Calculated properties

crystal & symmetry & case & method & cell volume per atom [Å³ per atom] & experimental value \\
\hline
WFe3Si2 & P4/mmm, no. 123 & under uniaxial strain of +0.75% in the [100] direction & DFT-r2SCAN & 11.1 & - \\
lanthanum trialuminide & Pmmn, no. 59 & - & DFT-PBEsol & 21.5 & - \\
high-pressure clinoenstatite (magnesium metasilicate) & - & - & DFT-r2SCAN & 10.1 & MgSiO3 (Pbca): volume 10.39 Å³/atom (diffraction) \\
Si4C3Ge & Pmm2 & -1% biaxial strain in the (001) plane & r2SCAN+SOC & 12.2 & - \\
AlInGa2N2As2 & Pm & +4.5% biaxial strain in the (001) plane & DFT-PBEsol & 18.2 & - \\
ordered Hf0.5Zr0.5Ni2 & F-43m, no. 216 & - & HSEsol & 13.3 & - \\
Na2ZnOTe & P4/mmm, no. 123 & - & vdW-DF2 & 19.8 & - \\
Sc2S & P4/nmm, no. 129 & (100)-plane biaxial strain: +0.75% & DFT-r2SCAN & 20.7 & - \\